First-principles data

| compound | symmetry | case | theory | result | lab value |
|---|---|---|---|---|---|
| Ti3SeS2 | P-6m2, hexagonal | Hf substituting for Ti (next to 3 S and 3 Se), 1 in 12 | AM05 | D(E) averaged from about 0.4 eV below to about 0.4 eV above EF 0.359 states/eV per atom | - |
| c-Si | - | - | rSCAN | average volume per atom 20.1 Å3/atom | volume = 20.02 Å³/atom (diffraction) |
| SnZr2HfO8 | P-1, triclinic | - | rSCAN | calculated band gap Eg 3.22 eV | - |
| 2H-CuInO2 | P63/mmc | (11-20) surface, 5.0 Å film | LDA | ionization energy 5.00 eV | - |
| TiReSi | P31m | - | GGA-PBEsol | lattice parameter along the a axis 6.757 angstrom; c 3.207 angstrom | - |
| NbTi4N5 | R-3m, rhombohedral | neutral N vacancy defect (site 1 of 3), 40-atom cell | GGA-PBEsol | average nearest-neighbor outward relaxation at the defect site 0.030 angstrom; maximum change in position of a host atom 0.054 angstrom | - |
| fluorite-type In2Au (111) surface | - | 7.7 Å film | GGA-PBE | D(E) averaged from about 0.2 eV below to about 0.2 eV above EF 0.479 states/eV per atom | - |
| PdPtSe4 | P21/c | - | r²SCAN | calculated band gap Eg 0.00 eV | - |